mercuric telluride in #216 (at 1 gigapascals) was studied in GGA-PBE, where its lattice constant a equals 6.585 Å, its density equals 7.634 g/cm³, its mean distance to the nearest neighbour equals 2.851 Å, its shortest distance from Hg to its first shell of neighbours equals 2.851 Å, its longest distance from Hg to its first shell of neighbours equals 2.851 Å and its change in volume equals -2.648 %. In the lab, HgTe (coloradoite, F-43m) at ambient pressure shows a density of 8.09 g/cm³ (given as specific gravity of mineral). In the lab, HgTe (sphalerite, F-43m) at ambient pressure shows a = 6.46 Å (298 K).
AlGaB2N4 in #8 (uniaxially strained by +3% along [001]) was studied in GGA-PBEsol, where its longest distance from B to its first shell of neighbours equals 1.718 Å and its mean transverse strain equals -0.644 %.
Within PBE+D3(BJ), HfS3 in P21/m is found to have a lattice constant a of 5.045 Å, a lattice constant b of 3.573 Å, a lattice constant c of 8.876 Å, a density of 5.746 g/cm³, a mean distance to the nearest neighbour of 2.333 Å and a β of the conventional cell of 97.12 °. When HfS3 (P21/m) is measured, a = 5.114, b = 3.608, c = 8.974 Å (monoclinic ZrSe3-type, powder XRD, on the paper's own axes) and the density is 5.7 g/cm³.
PdNi3 in #187 was studied in GGA-PBE, where its density equals 9.581 g/cm³, its mean distance to the nearest neighbour equals 2.503 Å, its lattice constant a equals 2.611 Å, its lattice constant c equals 8.296 Å and its mean distance from the Ni site to its 12 nearest neighbours equals 2.571 Å.
Within r²SCAN+rVV10, PbGe2C in #156 is found to have a lattice constant a of 3.225 Å, a lattice constant c of 8.532 Å, a density of 7.876 g/cm³, a mean distance to the nearest neighbour of 2.227 Å, a shortest distance from Pb to its first shell of neighbours of 2.450 Å and a longest distance from Pb to its first shell of neighbours of 2.450 Å.
Within r²SCAN+rVV10, Sn3CuO4 in #99 (ε_biax = +1.6% in the (001) plane) is found to have a density of states within about 0.2 eV of the Fermi level of 0.208 states/eV per atom.
LiInO in #123 (ε_biax = +0.8% in the (110) plane) was studied in DFT-LDA, where its density of states within about 0.2 eV of the Fermi level equals 0.150 states/eV per atom, its energy relative to the unstrained cell equals 0.828 meV/atom and its mean in-plane stress, positive in tension equals 1.447 GPa.
12R-lead diiodide was studied in r²SCAN+rVV10, where its volume equals 42 Å³ per atom. Measurements on it find a volume of 41.84 Å³/atom (diffraction).
Within rev-vdW-DF2, Ni2Cl3Br in #12 is found to have a volume of 21 Å³ per atom.
Co3Mo in #221 (cell parameters taken from NbCo3) was studied in DFT-LDA, where its density of states within about 0.2 eV of the Fermi level equals 1.012 states/eV per atom, its mean Fermi velocity equals 2.206 10⁵ m/s and its largest spin moment on one atom equals 0.000 μB.
Al4AsN3 in #8 was studied in GGA-PBEsol, where its volume equals 13 Å³ per atom.
NaLuAl4 in Pm was studied in PW91, where its computed band gap equals 0.0 eV.
Within PET-OMat-S (machine-learned potential), Co7Ir3 in P3m1 is found to have a lowest optical phonon at the zone centre (negative if imaginary) of 38.50 cm⁻¹.
Within PBE+D3(BJ), HfSnP2I2 in Pm is found to have an energy of formation of -0.5 eV per atom.
Within r²SCAN, calcium selenogallate in #82 is found to have an energy of formation of -1.1 eV per atom.
Ni2CoMn in #25 (ε_biax = -4.5% in the (001) plane) was studied in AM05, where its density of states within about 0.4 eV of the Fermi level equals 1.304 states/eV per atom, its spin polarisation near the Fermi level equals 23.35 % and its largest spin moment on one atom equals 2.620 μB.
Ga5In3N4As4 in #156 was studied in GGA-PBE, where its volume equals 19 Å³ per atom.
In2AgIrBa in #107 was studied in r²SCAN, where its lattice constant a equals 4.615 Å, its lattice constant c equals 11.91 Å, its density equals 8.731 g/cm³, its mean distance to the nearest neighbour equals 2.867 Å, its shortest distance from Ba to its first shell of neighbours equals 3.503 Å and its longest distance from Ba to its first shell of neighbours equals 3.861 Å.
GeSi4C4Sn in #44 ((001) biaxial strain, ε∥ = +2%, ε⊥ = 0) was studied in DFT-LDA, where its density of states within about 0.2 eV of the Fermi level equals 0.098 states/eV per atom and its mean in-plane stress, positive in tension equals 6.882 GPa.
Lu2Bi2AsCl in P3m1 (at 4 GPa) was studied in LDA+SOC, where its density of states within about 0.4 eV of the Fermi level equals 0.649 states/eV per atom.
Within SevenNet-l3i5 (machine-learned potential), ReWCo2O8 in #3 is found to have a volume of 11 Å³ per atom.
Ti2Nb2CN3 in #65 (uniaxially strained by -1.5% along [001]) was studied in GGA-PBEsol, where its longest distance from N to its first shell of neighbours equals 2.233 Å and its mean transverse strain equals 0.460 %.
Al2GaBiSb4 in #115 was studied in RPBE, where its energy of formation equals 0.0 eV per atom.
Within PET-MAD-S 1.6 (machine-learned potential), Hf5ZrN6 in P2/m is found to have a volume of 12 Å³ per atom.